First-principles data

## LaPtAlSi$_2$ (I4mm)
PET-OMat-S (machine-learned potential) results
Hill-averaged shear modulus G$_H$: 47.73 GPa
Young's modulus E in the Hill approximation: 124.6 GPa
c$_{11}$: 163.8 GPa
c$_{12}$: 59.52 GPa
c$_{13}$: 88.22 GPa
c$_{33}$: 167.4 GPa

## Y$_2$NiCu (Amm2)
MACE-MPA-0 (machine-learned potential) results
compression modulus: 68 GPa

## stannite Ag$_2$ZnSiS$_4$
r²SCAN results
remark: doubtful: two programs disagree under PBEsol
orientationally averaged effective hole mass (harmonic average): 1.088 m0

## hcp silver (P6$_3$/mmc), +2.25% shear strain between [0001] and [11-20]
SCC-DFTB (tight binding) results
remark: without LO-TO splitting
top zone-centre optical mode: 108 cm^-1

## white phosphorus (P-1)
rVV10 results
volume per atom: 26 A^3/atom
experiment: volume 26.47 Å³/atom (158 K, diffraction)

## CuGeAs$_2$ (I-42d)
PET-OMAD-S (machine-learned potential) results
E$_f$: 0.0 eV/atom

## Sr$_2$TiNbO$_6$ (I4/m), +3% uniaxial strain along [110]
HSEsol results
theoretical E$_{gap}$: 0.0 eV

## chalcopyrite AuInS$_2$
HSE06 results
volume per atom: 24 A^3/atom

## Zr3Ge3N8 (R-3m)
r²SCAN results
E$_f$: -0.7 eV/atom

## In$_2$S$_2$Te (I4$_1$md)
PBEsol results
lowest optical-branch frequency at the BZ center (negative for an imaginary mode): 30.98 cm^-1
mean high-frequency relative permittivity: 6.102
orientation-averaged phonon thermal conductivity at 300 K: 0.994 W/mK
in-plane (⊥ c) lattice thermal conductivity at 300 K: 0.993 W/mK
lattice thermal conductivity parallel to c (300 K): 0.996 W/mK
average κ$_L$ at 300 K (isotopically pure): 0.997 W/mK

## TaNi$_2$Al (P4/mmm)
LDA results
electronic DOS in a window of about ±0.2 eV centered on the Fermi energy: 0.691 states/eV per atom

## Mg$_4$TiAg (P4/mmm), on the lattice of Mg4ScAg
AM05+SOC results
theoretical E$_{gap}$: 0.0 eV

## CaAuB (P-6m2)
PBEsol results
E$_f$: -0.1 eV/atom

## Li2RbOCl (No. 123)
LDA results
E$_f$: -1.7 eV/atom

## CrTe2 (Pa-3)
SevenNet-l3i5 (machine-learned potential) results
remark: without LO-TO splitting
top zone-centre optical mode: 225 cm^-1

## Ti$_2$V$_3$Mn (R-3m)
PBEsol results
volume per atom: 14 A^3/atom